Calculated properties

Pb2BiTaO6 (Pmm2), at 3 GPa / rev-vdW-DF2 (remark: doubtful) / reciprocal of the direction-averaged inverse hole effective mass: 1.566 m₀
CaSrPb2O6 (P4/mmm) / SCAN / theoretical electronic band gap: 0.00 eV
MgO6Zn5 (P3m1), (0001) biaxial strain, ε = +1% / DFT (PBE) / V/N: 12.5 Å^3/atom
AlBiO3 (R3m), (0001) biaxial strain, ε = +1.5% / DFT (PBEsol) / V/N: 11.5 Å^3/atom
Bi6Cd4ClI (C2) / PET-OMat-S (machine-learned potential) / bulk elastic modulus: 15 GPa
CdMg2Se4Zn (Pm), [100] axis strained uniaxially by -2% / r2SCAN+D3(BJ) / energy difference ΔE with respect to the unstrained lattice: 2.185 meV/atom / stress along the uniaxial loading direction (positive for tension): -1.338 GPa
Li2GeO3 (Cmc21), +1% biaxial strain in the (010) plane / r2SCAN meta-GGA / energy difference ΔE with respect to the unstrained lattice: 0.992 meV/atom / mean biaxial stress (tension positive): 1.492 GPa
Ti (Im-3m) / DFT (PBEsol) / V/N: 16.5 Å^3/atom [measured: volume 17.68 Å³/atom (298 K, diffraction)]
Cu2Ti3TeP6O24 (R3), +3% biaxial strain in the (0001) plane, other dimensions held / r2SCAN meta-GGA / theoretical minimum direct band gap: 0.839 eV
Bi2Cl2NbSb (P3m1) / vdW-DF-C09 (remark: doubtful: it includes the strain energy of another functional's geometry) / E_form: -0.50 eV/atom
Te2V, two-dimensional crystal, εyy = +2.25%, other strain components zero, y in-plane and ⊥ shortest lattice vector / PET-OMat-S (machine-learned potential) / energy difference ΔE with respect to the unstrained lattice: 2.525 meV/atom / uniaxial stress (tension positive): 0.913 N/m
KBBF (BBe2F2KO3) / r2SCAN meta-GGA / E_form: -3.07 eV/atom
Ru2P (Fm-3m) / r2SCAN meta-GGA / softest optical mode frequency at q = 0 (negative if unstable): 202.9 1/cm
ScPbPCl2 (P-6m2) / rVV10 / me*: 0.41 m₀
SrCaHf2O6 (P4/mmm) / PBE+U (remark: doubtful) / reciprocal of the direction-averaged inverse hole effective mass: 1.242 m₀
TiAl (C2/m) / r2SCAN meta-GGA / DOS within ~0.2 eV of EF: 0.585 states/eV per atom
As3Ga7P4 (R3), (0001) biaxial strain, ε = +1% / HSE06@PBE / theoretical electronic band gap: 1.83 eV
GeSi (Ama2), [100] axis strained uniaxially by +1.6% / PBE0 / theoretical electronic band gap: 1.56 eV [measured: Si0.5Ge0.5 (alloy, amorphous): optical gap 1.43 eV (film, hydrogenated a-Si,Ge:H, about 50 at.% Ge, magnetron sputtered, Tauc plot)]
N2VW (P63/mmc), [11-20] axis strained uniaxially by +1.2% / MACE-MPA-0 (machine-learned potential) / V/N: 9.4 Å^3/atom
NbO4Ti (P-4m2) / DFT (PBE) / cell length a: 3.481 Å / lattice parameter c: 5.228 Å / mass per unit volume: 5.367 g/cc / average nearest-neighbour interatomic distance: 1.964 Å
Cs3Ag2Cl5 (P4/mmm) / HSE06@PBE / theoretical minimum direct band gap: 3.750 eV
SSeTi, two-dimensional crystal, lattice parameters set to MoSSe values / DFT (PBE) (remark: doubtful) / E_vac − EF: 5.04 eV
AsAuF4 (Cmmm) / r2SCAN+D3(BJ) / E_form: -1.34 eV/atom
AuCl6Na2Y (Fm-3m), 4 GPa / DFT (PBE) / cell length a: 10.26 Å / mass per unit volume: 3.348 g/cc / average nearest-neighbour interatomic distance: 2.768 Å / shortest Cl–neighbor distance in the first coordination shell: 2.549 Å / longest Cl–X distance (X = first-shell neighbor): 2.582 Å / volumetric strain: -10.23 %
TaReMo2P4 (Pmm2) / DFT (PBEsol) / theoretical electronic band gap: 0.00 eV
NbSiC2 (P63mc), -0.8% uniaxial strain along [11-20] / DFT (PBE) / DOS within ~0.2 eV of EF: 0.432 states/eV per atom / energy difference ΔE with respect to the unstrained lattice: 0.792 meV/atom / stress along the uniaxial loading direction (positive for tension): -2.451 GPa
PtS4V (C2/m) / vdW-DF2 / DOS within ~0.2 eV of EF: 0.367 states/eV per atom / spin polarization near the Fermi level: 73.56 % / largest single-site spin moment (m_max): 1.227 μB
AlAsGaSb (R3m), (0001) biaxial strain, ε = +1.6% / DFT (PBEsol) / V/N: 26.6 Å^3/atom
trirutile CoO6Ta2, ferromagnetically ordered / DFT-LDA (remark: doubtful: it includes the strain energy of another functional's geometry) / E_form: -2.65 eV/atom
Sn2Si3C2Ge3 (R3m), +2.4% biaxial strain in the (0001) plane / r2SCAN meta-GGA / DOS within ~0.2 eV of EF: 0.086 states/eV per atom
AgIn (P-6m2), +1% biaxial strain in the (11-20) plane / DFT (PBEsol) / DOS within ~0.2 eV of EF: 0.278 states/eV per atom / average band velocity magnitude at EF: 11.53 10⁵ m/s / mean biaxial stress (tension positive): 0.135 GPa
GaAl2As3 (P3m1), +2% biaxial strain in the (11-20) plane / PET-OMAD-S (machine-learned potential) / V/N: 23.5 Å^3/atom